DFT results

Formula	Space group	System	Theory	Remark	Result	observed
Pt7In3	C2/m	-	GGA-PBEsol	-	V/N 16.2 Å^3/atom	-
Ba4HgPb2	R-3m, rhombohedral	-	r2SCAN meta-GGA	-	Hill shear modulus 14.16 GPa; Young's modulus E in the Hill approximation 35.24 GPa; C11 42.26 GPa; C12 14.10 GPa; C13 13.41 GPa	-
SrGaB2O6	R-3, rhombohedral	-	AM05	-	density of states N(E) averaged over approximately EF ± 0.2 eV 0.702 states/eV per atom	-
MoPt12	Im-3, cubic	-	HSE06 hybrid DFT	-	calculated bandgap energy 0.00 eV	-
C6H2B2Cl2O4	P-1, triclinic	-	HSE06+D3	-	calculated bandgap energy 4.59 eV	-
Y2Cu2S5	P4_2/m, tetragonal	-	r2SCAN meta-GGA	-	lowest q = 0 optical phonon frequency ν_opt (minus sign if imaginary) 32.91 cm^-1	-
CrAl4	I4/m, tetragonal	-	PET-OMat-S (machine-learned potential)	-	compression modulus 99 GPa	-
HfPd4Sn3	R-3m, rhombohedral	-	PET-OMAD-S (machine-learned potential)	-	Hill shear modulus 20.31 GPa; Young's modulus E in the Hill approximation 57.14 GPa; C11 173.7 GPa; C12 104.5 GPa; C13 83.20 GPa; C33 97.87 GPa	-
Ta3Ni	Pm-3n	-	vdW-DF-cx	-	polycrystalline longitudinal sound velocity 4.819 km s⁻¹; vt (polycrystal) 2.591 km s⁻¹; Debye characteristic temperature from elastic data 341.3 K	-
KNp2Te6	Immm, orthorhombic	+3% (001) biaxial strain	GGA-PBEsol	doubtful: the k-mesh, or the interpolation on it, may be too coarse	max. atomic spin moment ms 3.469 μ_B	-
MgCu3S2TeSe	Pm, monoclinic	-	r2SCAN meta-GGA	-	calculated bandgap energy 0.00 eV	-
TiAs2O6F2	P-3m1, trigonal	constrained to the TiP2O6F2 lattice	HSE06+D3	-	calculated minimum vertical band gap 4.562 eV; directional harmonic mean hole mass ⟨1/mh*⟩⁻¹ 1.712 m0	-
Y4Ag2InGa	R-3m, rhombohedral	-	PET-OMat-S (machine-learned potential)	-	V/N 24.7 Å^3/atom	-
RbBe4As3	P4/mmm, tetragonal	-	PET-OMAD-S (machine-learned potential)	-	V/N 17.5 Å^3/atom	-
La2CrIr3P4	P-4m2	-	r2SCAN meta-GGA	-	density of states N(E) averaged over approximately EF ± 0.2 eV 0.344 states/eV per atom; spin polarisation of the electronic states near the Fermi level 6.93 %; max. atomic spin moment ms 3.158 μ_B	-
HfVO4	I4_1md, tetragonal	uniaxial strain ∥ [100]: +1%	GGA-PBEsol	-	V/N 11.1 Å^3/atom	-
YAG (Y3Al5O12)	-	-	GGA-PBEsol	-	ΔHf -3.35 eV per atom	formation enthalpy -7177 kJ/mol (298 K, calorimetry)
CoPO	P2_13, cubic	-	WC	-	V/N 10.3 Å^3/atom	-
YMnC2	Cmcm	spins up-down-up-down	GGA-PBEsol	-	lattice parameter a 4.270 angstrom; cell length b 9.189 angstrom; c-axis length 4.712 angstrom; ρ 6.030 g/cm3; mean NN distance 1.841 angstrom	-
Sc6CrIr5	Immm, orthorhombic	-	r2SCAN meta-GGA	-	maximum distance from Ir to its first-shell neighbors 2.820 angstrom	-
LuMn2Al5	I4/mmm, tetragonal	-	PET-OMat-S (machine-learned potential)	-	Debye characteristic temperature from elastic data 462.6 K	-
wurtzite CuH	-	-	WC	-	calculated bandgap energy 0.55 eV	-
Ga3AlBAs5	R3m	-	r2SCAN meta-GGA	-	ΔHf -0.29 eV per atom	-
Ag4Pb	C2/m, monoclinic	-	GGA-PBEsol	doubtful: the cells may differ in a second way, such as a distortion that only some of them made, so their differences needn't come from the stated change	V/N 18.9 Å^3/atom	-
Ag7Mg	Fmmm, orthorhombic	-	PET-OMAD-S (machine-learned potential)	without LO-TO splitting	highest phonon wavenumber at q = 0 (without LO–TO splitting) 229 cm^-1	-
ordered In0.25Al0.75P	Amm2, orthorhombic	(100) plane strained biaxially by +2%, remaining dimensions unchanged	WC	-	strain-induced change in total energy 10.03 meV per atom; mean in-plane stress σ∥ (positive = tensile) 3.503 GPa	-
Cu2SiP2	I-42d, tetragonal	-	r2SCAN meta-GGA	-	reflectivity at 589 nm 44.10 %; index of refraction n for 589 nm light 4.864; absorption index k at 589 nm 0.646; index of refraction n for 193 nm light 1.942; absorption index k at 193 nm 2.446	-
Sr2PbO2S2	C2/m, monoclinic	-	HSE12s	-	calculated minimum vertical band gap 2.429 eV	-
Al5N3PAs	R3m	at 10 GPa	r2SCAN meta-GGA	doubtful: the cell's symmetry or starting geometry may have kept it from a lower structure	lattice parameter a 3.059 angstrom; c-axis length 47.44 angstrom; ρ 3.666 g/cm3; mean NN distance 2.015 angstrom; minimum first-shell distance around P 2.238 angstrom; maximum distance from P to its first-shell neighbors 2.448 angstrom	-
WRh2Co	Cmcm, orthorhombic	-	GGA-PBEsol	-	V/N 13.0 Å^3/atom	-
C10H6As4O4	Fmmm	-	SCAN+rVV10	-	density of states N(E) averaged over approximately EF ± 0.4 eV 0.065 states/eV per atom	-
Fe2Ni5Pd5	Pmm2, orthorhombic	67% unlike-species pairs, Pmm2 ordering	BEEF-vdW	-	density of states N(E) averaged over approximately EF ± 0.4 eV 0.975 states/eV per atom; spin polarisation of the electronic states near the Fermi level -64.19 %; max. atomic spin moment ms 3.131 μ_B	-